First-principles data

G0W0 with the Bethe-Salpeter equation (from r2SCAN) predicts that Mo3 O8 Zn2 (P6_3mc) has a calculated optical bandgap at the G0W0/BSE level of 2.04 eV, a lowest direct excitonic transition energy from G₀W₀ and the Bethe–Salpeter equation of 2.05 eV and a calculated excitonic binding energy entering the optical bandgap of 0.89 eV. Experiment gives Mo3 O8 Zn2 (P63mc) a band gap of 1.75 eV (polar hexagonal A2Mo3O8 (kamiokite type), single crystal, optical transmittance).
r2SCAN meta-GGA predicts that Bi1 K2 O6 Pa1 (P4/mmm) has a volumetric mass density of 6.57 g/cm³, a decomposition energy ΔE_d (compound minus competing phases) of 22 meV/atom and an atomisation energy per atom of 5.05 eV per atom.
r2SCAN meta-GGA gives La2 Sn1 Te1 (R-3m) a formation enthalpy of -1.4 eV per atom.
r2SCAN meta-GGA gives Al3 N4 Ta1 (P6_3mc) an electronic part of the relative permittivity at the r²SCAN level of 7.75.